{"formula": "Co2Si", "sg": "Pnma", "case": "compare: mixture", "xc": "LDA against the same mixture relaxed again", "LDA energy relative to the mixture of competing phases [meV atom⁻¹]": -123}
{"formula": "monoclinic CoSbO₂(PO₄)", "sg": "P2₁/c, monoclinic", "xc": "r²SCAN+U+rVV10", "maximum magnetic moment on an individual atom [Bohr magnetons]": 2.57, "magnetisation μ0M [T]": 0.00, "energy gain of the FM state over the most stable alternative spin configuration [meV per magnetic atom]": -1}
{"formula": "monoclinic CoSnSi₂", "sg": "P2/c, monoclinic", "xc": "r²SCAN", "formation enthalpy [eV per atom]": -0.23}
{"formula": "monoclinic Cu₃As₂", "sg": "C2/m, monoclinic", "xc": "r²SCAN+rVV10", "V/N [Å3/atom]": 15.8}
{"formula": "tetragonal LaCo₂As₂", "sg": "I4/mmm, tetragonal", "xc": "r²SCAN", "magnetic moment per atom [μB/atom]": 0.40, "experiment": "net moment = 0.176 μB/atom (with 1.98 Co atoms per formula unit, at 10 K, from the magnetisation in a field, on a polycrystal)"}
{"formula": "V3Se4S2", "sg": "P-6m2", "xc": "r²SCAN+rVV10", "formation enthalpy [eV per atom]": -0.90}
{"formula": "RhZn3Sb3", "sg": "Pnma", "xc": "r²SCAN+rVV10", "magnetic moment per atom [μB/atom]": 0.00}
{"formula": "tetragonal GeS₄", "sg": "I4₁/amd, tetragonal", "xc": "r²SCAN+rVV10", "formation enthalpy [eV per atom]": -0.06}
{"formula": "orthorhombic LaYFe₂Si₄", "sg": "Amm2, orthorhombic", "xc": "r²SCAN", "maximum magnetic moment on an individual atom [Bohr magnetons]": 2.13, "magnetisation μ0M [T]": 0.00, "spin polarization ratio at the Fermi energy (absolute value) [%]": 0.00, "energy gain of the FM state over the most stable alternative spin configuration [meV per magnetic atom]": -19.2}
{"formula": "orthorhombic Mn₃FeSi₆", "sg": "Pcc2, orthorhombic", "xc": "r²SCAN", "V/N [Å3/atom]": 12.4}
{"formula": "hexagonal Fe₃GaIr₂O₉", "sg": "P6₃/mcm, hexagonal", "xc": "r²SCAN", "bulk elastic modulus [GPa]": 209}
{"formula": "NaSr5Ti4V2N12", "sg": "P4mm", "xc": "r²SCAN", "mass per unit volume [g/cm3]": 4.53, "decomposition energy (negative if stable) [meV atom⁻¹]": 50, "cohesive energy of the solid [eV per atom]": 5.42, "DOS at EF [per eV per atom]": 0.05}